Computed values

Task: estimate the PBE+D3 result for stannite Cu2CdSnSe4 in I-42m.
Answer: mean atomic volume 24.3 Å³/atom
Measurements on it find a volume of 24.26 Å³/atom (diffraction).

Task: estimate the HSE06 result for zinc-blende MgS.
Answer: mean atomic volume 22.7 Å³/atom
Experimentally, MgS (Fm-3m) has a volume of 17.61 Å³/atom (diffraction).